Computed values

crystal, space group, case, method, result, experiment
ZrNiBeZn, "F-43m, #216", -, r²SCAN+rVV10, magnetic moment per atom 0.00 Bohr magnetons per atom, -
LiB7, "Cmmm, #65", -, DFT (PBE), formation energy 0.04 eV atom⁻¹, -
TeOF2, "P4_1, #76", -, r²SCAN+rVV10, cell volume per atom 14.7 Å³ per atom, TeOF2 (P21): volume 15.07 Å³/atom (diffraction)
Mg3Mn4O8, "R-3m, #166", -, r²SCAN+U, formation energy -2.40 eV atom⁻¹, -
cubic perovskite AgNiF3, -, -, r²SCAN+U, cell volume per atom 12.3 Å³ per atom, -
PoOS, "P4/nmm, #129", -, r2SCAN meta-GGA, cell volume per atom 16.7 Å³ per atom, -
Cd(NH2)I, Pmma, -, optB86b-vdW, E_exfol 20.6 meV/Å²; single-layer E_vac − E_VBM (E_vac − EF for a metal) 5.69 eV; net magnetic moment per unit area of a freestanding monolayer 0 μB per nm²; calculated difference between the minimum direct gap and the fundamental band gap of the freestanding monolayer 0.00 eV; calculated band gap increase from bulk to freestanding monolayer 0.30 eV, -
PbIF, I4/mmm, -, r²SCAN+rVV10, cell volume per atom 29.9 Å³ per atom, "PbIF (P4/nmm): volume 26.33 Å³/atom (293 K, diffraction)"
CeFeO3 orthoferrite, -, -, r2SCAN meta-GGA, maximum local magnetic moment 3.65 Bohr magnetons; μ0M 0.00 T, -
high-temperature trivanadium pentoxide, "C2/c, #15", -, r2SCAN meta-GGA, magnetic moment per atom 0.62 Bohr magnetons per atom, -
wolframite-type indium orthotantalate, -, -, an optimally tuned hybrid with spin-orbit coupling, calculated band gap Eg 5.94 eV, -
Li4Sr3Si2N6, "C2/m, #12", -, r2SCAN meta-GGA, calculated density 3.91 g/cm^3; E_hull (compound itself excluded from the hull) -17 meV/atom; atomization energy per atom 4.39 eV atom⁻¹, -
KNi2In9, "P6/mmm, #191", -, r2SCAN meta-GGA, magnetic moment per atom 0.00 Bohr magnetons per atom, -
MnFe5As3, "Amm2, #38", -, DFT (PBE), magnetic moment per atom 1.16 Bohr magnetons per atom, -
Rb2OsTaO6, "Fm-3m, #225", -, "a learned potential, which relaxed it where DFT didn't", volume from machine-learning force field relaxation without DFT refinement 12.53 Å³ per atom; formation energy after relaxation with a machine-learned potential only -2.057 eV atom⁻¹; distance to the convex hull for the structure optimised solely with a machine-learnt potential 34 meV/atom, -
NbOs2Ir, P4/mmm, (101) surface, r2SCAN meta-GGA, work function φ 4.47 eV, -
thallium(I) orthovanadate, "Ama2, #40", -, r2SCAN meta-GGA, calculated density 7.84 g/cm^3; E_hull (compound itself excluded from the hull) 22 meV/atom; atomization energy per atom 4.44 eV atom⁻¹, -
NaBeP, P4/nmm, -, HSE06 hybrid DFT, cell volume per atom 15.7 Å³ per atom, -
half-Heusler LuPdSb, F-43m, -, r2SCAN meta-GGA, calculated density 9.83 g/cm^3; E_hull (compound itself excluded from the hull) -168 meV/atom; atomization energy per atom 4.83 eV atom⁻¹, -
KFe3CrO7, "P3, #143", -, r2SCAN meta-GGA, formation energy -1.84 eV atom⁻¹, -
La4Ni7Sn8, "P-42m, #111", -, r2SCAN meta-GGA, magnetic moment per atom 0.00 Bohr magnetons per atom, -
MnP4O11, "P-1, #2", -, r²SCAN+U, formation energy -2.35 eV atom⁻¹, -
Cu2BeO3, "I-4m2, #119", -, r2SCAN meta-GGA, maximum local magnetic moment 0.59 Bohr magnetons, -
NaLiMg2N2, "P2_1/m, #11", -, r2SCAN meta-GGA, magnetic moment per atom 0.00 Bohr magnetons per atom, -
MgAgSn, "R-3m, #166", -, r2SCAN meta-GGA, magnetic moment per atom 0.00 Bohr magnetons per atom, -
Ba2LaTi2O7, "I4/mmm, #139", -, "PBEsol+DMFT at 600 K, paramagnetic", "DMFT mass enhancement 1.5; DMFT electronic specific heat coefficient per formula unit 17.4 mJ/(mol K²); maximum instantaneous local moment along a single axis (DMFT) 1.25 Bohr magnetons; DMFT long-time local moment along one axis in the paramagnetic state, maximum over sites 0.2 Bohr magnetons; charge gap of the paramagnetic DMFT solution 0.0 eV", -
Sr2TeS, "R-3m, #166", -, r2SCAN meta-GGA, calculated density 4.30 g/cm^3; E_hull (compound itself excluded from the hull) 43 meV/atom; atomization energy per atom 4.41 eV atom⁻¹, -
BaLaO2Br, "Cmcm, #63", -, r²SCAN+D3, cell volume per atom 24.1 Å³ per atom, -
Ca3Th3Sb2Se6, C2, -, r2SCAN meta-GGA, cell volume per atom 26.9 Å³ per atom, -
GdAgCuI5, "P2_1, #4", -, r2SCAN meta-GGA, formation energy -0.90 eV atom⁻¹, -
potassium lanthanum tetrafluoride, "P3, #143", non-spin-polarized, DFT (PBE), calculated minimum vertical gap between the valence and conduction bands 6.19 eV, -
MgPb5, "I4/m, #87", -, r2SCAN meta-GGA, cell volume per atom 31.2 Å³ per atom, -